Formula  Symmetry  System  Theory  Remark  Result  measured
KTaS3  No. 160  at 4 GPa  DFT (r2SCAN)  -  unit cell dimension a 6.759 angstrom; cell parameter along the c axis 8.378 angstrom; mass density 4.752 g cm⁻³; average nearest-neighbor distance 2.487 angstrom; minimum first-shell distance around S 2.273 angstrom; longest center-to-vertex distance in the S coordination polyhedron 2.566 angstrom  -
Ba3Ti2ZrO9  No. 65  -2.4% equibiaxial strain in (001)  DFT (r2SCAN)  -  unit cell dimension a 5.603 angstrom; unit cell dimension b 16.80 angstrom; cell parameter along the c axis 4.157 angstrom; mass density 6.304 g cm⁻³; average nearest-neighbor distance 2.131 angstrom; minimum first-shell distance around Ti 1.920 angstrom  -
SnSi3O8  Cmmm  Cmm2 order  DFT (PBE)  -  unit cell dimension a 6.290 angstrom; unit cell dimension b 6.094 angstrom; cell parameter along the c axis 5.704 angstrom; mass density 5.028 g cm⁻³; average nearest-neighbor distance 1.821 angstrom  -
NbTi3O8  No. 71  -  DFT (PBEsol)  -  unit cell dimension a 5.929 angstrom; unit cell dimension b 6.559 angstrom; cell parameter along the c axis 6.607 angstrom; mass density 4.712 g cm⁻³; average nearest-neighbor distance 1.964 angstrom; minimum first-shell distance around Ti 1.945 angstrom  -
ordered Zr0.5Ti0.5O2  No. 11  -  DFT (r2SCAN)  doubtful: the cell's symmetry or starting geometry may have kept it from a lower structure  unit cell dimension a 6.222 angstrom; unit cell dimension b 3.641 angstrom; cell parameter along the c axis 6.701 angstrom; mass density 4.900 g cm⁻³; average nearest-neighbor distance 1.910 angstrom; lattice angle β of the conventional cell 114.9 °  Zr0.5Ti0.5O2 (orthorhombic, Pbcn): density = 5.15 g/cm³ (theoretical density from unit cell)
monoclinic WO3  P21/c  -1% uniaxial strain along [100]  DFT (PBE)  -  unit cell dimension a 7.655 angstrom; unit cell dimension b 7.573 angstrom; cell parameter along the c axis 7.867 angstrom; mass density 6.753 g cm⁻³; average nearest-neighbor distance 1.811 angstrom; minimum first-shell distance around O 1.784 angstrom  WO3 (monoclinic, P21/c): a = 7.297, b = 7.528, c = 7.68 Å (powder, P21/n setting, XRD Rietveld refinement, on the paper's own axes); unstrained WO3 (P21/c): density = 7.16 g/cm³
corundum V2O3  -  -  DFT (PBEsol)  -  unit cell dimension a 4.780 angstrom; cell parameter along the c axis 14.24 angstrom; mass density 5.297 g cm⁻³; average nearest-neighbor distance 1.949 angstrom; minimum first-shell distance around V 1.949 angstrom; longest center-to-vertex distance in the V coordination polyhedron 2.015 angstrom  a = 4.99, c = 13.98 Å (karelianite), density = 5.021 g/cm³ (karelianite, corundum type, from X-ray cell)
Li5Cl4Br  Immm  at 5 GPa  DFT (PBEsol)  -  unit cell dimension a 3.494 angstrom; unit cell dimension b 4.949 angstrom; cell parameter along the c axis 17.47 angstrom; mass density 2.819 g cm⁻³; average nearest-neighbor distance 2.433 angstrom; minimum first-shell distance around Br 2.474 angstrom  -
RuRhAgAl  F-43m  -  DFT (PBE)  -  unit cell dimension a 6.182 angstrom; mass density 9.524 g cm⁻³; average nearest-neighbor distance 2.677 angstrom  -
MnSnSe3  No. 146  +1% [0001] uniaxial strain  DFT (PBE)  -  unit cell dimension a 6.764 angstrom; cell parameter along the c axis 18.90 angstrom; mass density 5.464 g cm⁻³; average nearest-neighbor distance 2.590 angstrom; minimum first-shell distance around Sn 2.801 angstrom; longest center-to-vertex distance in the Sn coordination polyhedron 2.865 angstrom  -
TiO2  No. 137  at 8 GPa  DFT (PBEsol)  -  unit cell dimension a 3.340 angstrom; cell parameter along the c axis 4.978 angstrom; mass density 4.777 g cm⁻³; average nearest-neighbor distance 1.889 angstrom; mean bond length between the Ti site and its 8 nearest neighbours 2.103 angstrom  TiO2 (rutile, P42/mnm) at ambient pressure: density = 4.24 g/cm³ (specific gravity of mineral)
W2V2S5Te3  Cm  -1.2% biaxial strain in the (100) plane  r²SCAN+D3(BJ)  -  unit cell dimension a 25.97 angstrom; unit cell dimension b 3.276 angstrom; cell parameter along the c axis 5.666 angstrom; mass density 7.041 g cm⁻³; average nearest-neighbor distance 2.433 angstrom; minimum first-shell distance around Te 2.686 angstrom  -
HfPtS4  No. 10  -  r²SCAN+D3(BJ)  -  unit cell dimension a 5.777 angstrom; unit cell dimension b 3.589 angstrom; cell parameter along the c axis 5.928 angstrom; mass density 6.782 g cm⁻³; average nearest-neighbor distance 2.437 angstrom; lattice angle β of the conventional cell 91.69 °  -
Ba2MnMoO6  No. 139  -  DFT (PBE)  not the ground state  unit cell dimension a 5.795 angstrom; cell parameter along the c axis 8.225 angstrom; mass density 6.271 g cm⁻³; average nearest-neighbor distance 2.159 angstrom  -
ordered Cd0.5Zn0.5Te  No. 156  +1.5% [11-20] uniaxial strain  DFT (PBEsol)  -  unit cell dimension a 4.405 angstrom; cell parameter along the c axis 7.281 angstrom; mass density 5.814 g cm⁻³; average nearest-neighbor distance 2.673 angstrom; minimum first-shell distance around Te 2.630 angstrom; longest center-to-vertex distance in the Te coordination polyhedron 2.792 angstrom  -
W3Al  No. 71  +2.4% [001] uniaxial strain  DFT (PBE)  -  unit cell dimension a 3.166 angstrom; unit cell dimension b 4.446 angstrom; cell parameter along the c axis 9.065 angstrom; mass density 15.05 g cm⁻³; average nearest-neighbor distance 2.702 angstrom; minimum first-shell distance around Al 2.729 angstrom  -
brannerite-type ZnV2O6  C2/m  -  DFT (r2SCAN)  -  unit cell dimension a 9.261 angstrom; unit cell dimension b 3.495 angstrom; cell parameter along the c axis 6.574 angstrom; mass density 4.431 g cm⁻³; average nearest-neighbor distance 1.746 angstrom; lattice angle β of the conventional cell 112.0 °  a = 9.245, b = 3.528, c = 6.573 Å (powder XRD, on the paper's own axes); ZnV2O6 (C2): density = 4350 kg/m³
TiCrP  No. 189  at 10 GPa  DFT (r2SCAN)  -  unit cell dimension a 6.301 angstrom; cell parameter along the c axis 3.175 angstrom; mass density 5.970 g cm⁻³; average nearest-neighbor distance 2.363 angstrom; minimum first-shell distance around P 2.258 angstrom; longest center-to-vertex distance in the P coordination polyhedron 2.488 angstrom  TiCrP (P-62m) at ambient pressure: a = 6.4, c = 3.29 Å (diffraction)
α-BeI2  -  -0.8% [001] uniaxial strain  PBE+D3(BJ)  -  unit cell dimension a 5.940 angstrom; unit cell dimension b 11.31 angstrom; cell parameter along the c axis 5.928 angstrom; mass density 4.382 g cm⁻³; average nearest-neighbor distance 2.417 angstrom; minimum first-shell distance around I 2.417 angstrom  BeI2 (Ibam): a = 6.025, b = 11.316, c = 6.035 Å (diffraction, on the paper's own axes); unstrained BeI2 (orthorhombic, Ibam): density = 4.325 g/cm³ (298 K)
Ag3CuIn2Sn2  No. 6  +1.6% equibiaxial strain in (100)  DFT (PBE)  -  unit cell dimension a 5.650 angstrom; unit cell dimension b 4.475 angstrom; cell parameter along the c axis 6.858 angstrom; mass density 8.184 g cm⁻³; average nearest-neighbor distance 2.799 angstrom; minimum first-shell distance around Sn 2.764 angstrom  -
GdTl9Te6  No. 87  -  PBE+U  -  unit cell dimension a 9.009 angstrom; cell parameter along the c axis 13.58 angstrom  a = 8.87, c = 13.066 Å (295 K, powder X-ray diffraction)
Mg2CdZn5Se8  R3m  -  DFT (PBE)  -  unit cell dimension a 4.137 angstrom; cell parameter along the c axis 81.49 angstrom; mass density 4.619 g cm⁻³; average nearest-neighbor distance 2.511 angstrom; minimum first-shell distance around Cd 2.625 angstrom; longest center-to-vertex distance in the Cd coordination polyhedron 2.666 angstrom  -
Nb4InC3  No. 194  +0.8% [0001] uniaxial strain  DFT (PBEsol)  -  unit cell dimension a 3.134 angstrom; cell parameter along the c axis 24.94 angstrom; mass density 8.176 g cm⁻³; average nearest-neighbor distance 2.293 angstrom; minimum first-shell distance around C 2.150 angstrom; longest center-to-vertex distance in the C coordination polyhedron 2.246 angstrom  -
ScInAl4N6  No. 8  -  DFT (PBEsol)  -  unit cell dimension a 5.623 angstrom; unit cell dimension b 9.781 angstrom; cell parameter along the c axis 5.106 angstrom; mass density 4.160 g cm⁻³; average nearest-neighbor distance 1.930 angstrom; lattice angle β of the conventional cell 90.14 °  -
MgScSe2I  No. 119  at 3 GPa  DFT (r2SCAN)  -  unit cell dimension a 4.182 angstrom; cell parameter along the c axis 15.92 angstrom; mass density 4.222 g cm⁻³; average nearest-neighbor distance 2.623 angstrom; minimum first-shell distance around Mg 2.544 angstrom; longest center-to-vertex distance in the Mg coordination polyhedron 2.544 angstrom  -
HgCTe2  R3m  -  rev-vdW-DF2  -  unit cell dimension a 3.644 angstrom; cell parameter along the c axis 25.10 angstrom; mass density 8.073 g cm⁻³; average nearest-neighbor distance 2.413 angstrom  -
In3GaTe2Se2  P3m1  +1% biaxial strain in the (0001) plane  PBE+D3(BJ)  -  unit cell dimension a 4.150 angstrom; cell parameter along the c axis 16.61 angstrom; mass density 5.544 g cm⁻³; average nearest-neighbor distance 2.699 angstrom; minimum first-shell distance around Ga 2.621 angstrom; longest center-to-vertex distance in the Ga coordination polyhedron 2.705 angstrom  -
GaAlAsSb  No. 25  +2% [100] uniaxial strain  DFT (PBE)  -  unit cell dimension a 4.316 angstrom; unit cell dimension b 4.240 angstrom; cell parameter along the c axis 5.918 angstrom; mass density 4.499 g cm⁻³; average nearest-neighbor distance 2.571 angstrom; minimum first-shell distance around Al 2.541 angstrom  -
Mg2HgZnO4  No. 99  -  DFT (PBE)  -  unit cell dimension a 2.989 angstrom; cell parameter along the c axis 10.60 angstrom; mass density 6.640 g cm⁻³; average nearest-neighbor distance 2.070 angstrom; minimum first-shell distance around Mg 2.009 angstrom; longest center-to-vertex distance in the Mg coordination polyhedron 2.145 angstrom  -
CdZnSnO4  Imma  -4.5% uniaxial strain along [100]  DFT (PBEsol)  -  unit cell dimension a 5.893 angstrom; unit cell dimension b 6.452 angstrom; cell parameter along the c axis 9.259 angstrom; mass density 6.801 g cm⁻³; average nearest-neighbor distance 2.045 angstrom; minimum first-shell distance around Zn 1.976 angstrom  -
SnSb2Te4  No. 166  -1.6% equibiaxial strain in (0001)  rev-vdW-DF2  -  unit cell dimension a 4.296 angstrom; cell parameter along the c axis 42.28 angstrom; mass density 6.433 g cm⁻³; average nearest-neighbor distance 3.067 angstrom; minimum first-shell distance around Te 3.013 angstrom; longest center-to-vertex distance in the Te coordination polyhedron 3.189 angstrom  unstrained SnSb2Te4 (R-3m): a = 4.298, c = 41.43 Å (powder, synchrotron X-ray diffraction); unstrained SnSb2Te4 (trigonal, R-3m): density = 6.493 g/cm³ (calculated from lattice parameters)
Nb2WMoSe8  Imm2  -  PBE+D3(BJ)  -  unit cell dimension a 3.349 angstrom; unit cell dimension b 25.25 angstrom; cell parameter along the c axis 5.801 angstrom; mass density 7.427 g cm⁻³; average nearest-neighbor distance 2.561 angstrom; minimum first-shell distance around Nb 2.580 angstrom  -